Calculations on SrCO₃ (Imm2, orthorhombic) with SevenNet-0 (machine-learned potential) yield a volume of 14.3 Å³ per atom. Measurements on SrCO3 (Pnma) find a volume of 12.84 Å³/atom (diffraction). With BEEF-vdW, we obtain for Ge₃Pb₃C₂ (R3m, rhombohedral) a volume of 22.8 Å³ per atom. With SevenNet-0 (machine-learned potential), we obtain for PtTa₅ (C2/m, monoclinic) ((100) biaxial strain, ε = +0.75%) a volume of 17.9 Å³ per atom. With SevenNet-0 (machine-learned potential), we obtain for CdNa₂OTe (P4/mmm, tetragonal) a volume of 20.1 Å³ per atom. With mBEEF, we obtain for InNi₂PdSb (P3m1, trigonal) (at a pressure of 2.5 GPa) a volume of 15.8 Å³ per atom. With DFT-PBEsol, we obtain for KNaSn2Bi2 (P4mm) a volume of 36.4 Å³ per atom. With MACE-MPA-0 (machine-learned potential), we obtain for Cu₄KRb₃O₄ (Imm2, orthorhombic) a volume of 23.8 Å³ per atom. Calculations on AlS (R3̄m, rhombohedral) with r2SCAN+rVV10 yield a volume of 21.8 Å³ per atom. Calculations on Zn₃HgSe₃Te (R3m, rhombohedral) with DFT-PBEsol yield a volume of 25.2 Å³ per atom. With r2SCAN+D3(BJ), we obtain for Pd₃K₂Se₄ (Fmmm, orthorhombic) a volume of 24.8 Å³ per atom. Calculations on Mg₂BaAs₂O₈ (R3̄, rhombohedral) (at a pressure of 4.5 GPa) with DFT-PBEsol yield a volume of 12.0 Å³ per atom. Calculations on MoTaV₂Si₄ (Pmm2, orthorhombic) with DFT-HSE06 yield a volume of 14.0 Å³ per atom. With DFT-PBEsol, we obtain for IrTaSi (F4̄3m, cubic) a volume of 17.1 Å³ per atom. When IrTaSi (Pnma) is measured, the volume is 14.64 Å³/atom (diffraction). Calculations on 2H-WS2 (P63/mmc) (+1% biaxial strain in the (0001) plane) with PET-OMAD-S+D3(BJ) (machine-learned potential) yield a volume of 16.8 Å³ per atom. As measured, unstrained WS2 (P63/mmc) has a volume of 17.68 Å³/atom (diffraction). Calculations on TiZrN₂ (P6̄m2, hexagonal) with DFT-PBEsol yield a volume of 10.6 Å³ per atom. Calculations on PdTiZr (P4/nmm, tetragonal) with DFT-HSE06 yield a volume of 17.9 Å³ per atom. With SG4, we obtain for SnMgPb₃Te₅ (R3m, rhombohedral) a volume of 31.1 Å³ per atom. With HSE12s, we obtain for beta-Sn a volume of 27.3 Å³ per atom. Measurements on Sn (I41/amd) find a volume of 27.06 Å³/atom (298 K, diffraction). With DFT (LDA), we obtain for CdHgSeTe (I2₁2₁2₁, orthorhombic) a volume of 30.3 Å³ per atom. Calculations on In (Cmcm, orthorhombic) with DFT (LDA) yield a volume of 25.2 Å³ per atom. Measurements on In (I4/mmm) find a volume of 26.14 Å³/atom (diffraction). With DFT (LDA), we obtain for W2Nb (Cmcm) (-1.2% biaxial strain in the (100) plane) a volume of 15.8 Å³ per atom. Calculations on BeSr₂P₂ (Cmc2₁, orthorhombic) with rMS-RPBEl yield a volume of 25.5 Å³ per atom. Calculations on AlCu₂Ag (I4/mmm, tetragonal) with DFT-PBEsol yield a volume of 13.4 Å³ per atom. Calculations on PdPt₅ (Cmmm, orthorhombic) with DFT-HSE06 yield a volume of 15.1 Å³ per atom. With DFT-r2SCAN, we obtain for hexagonal CrSi₂ a volume of 11.6 Å³ per atom. Measurements on it find a volume of 12.02 Å³/atom (diffraction). Calculations on KCsBrI (R3m, rhombohedral) (-1% axial strain in the [0001] direction) with DFT-PBEsol yield a volume of 44.5 Å³ per atom. With r2SCAN+SOC, we obtain for Rh₂Mo₃W₃ (P4̄m2, tetragonal) a volume of 15.3 Å³ per atom. With PET-MAD-S 1.6 (machine-learned potential), we obtain for Sn4SSeTe2 (R-3m) a volume of 29.2 Å³ per atom. Calculations on PdPtNb₂ (P4/mmm, tetragonal) with DFT-PBEsol yield a volume of 15.8 Å³ per atom. Calculations on antiperovskite SnSr₃O (Pm3̄m, cubic) ((001) biaxial strain, ε = +2.4%) with DFT-HSE06 (remark: doubtful: the result may have an error that comes from the set-up or the analysis) yield a volume of 28.5 Å³ per atom. With PET-OMat-S (machine-learned potential), we obtain for Pd₃CdMgSi (R3m, rhombohedral) a volume of 16.5 Å³ per atom. Calculations on BiLaLi₂Se₄ (P2/m, monoclinic) with DFT-PBEsol yield a volume of 24.1 Å³ per atom.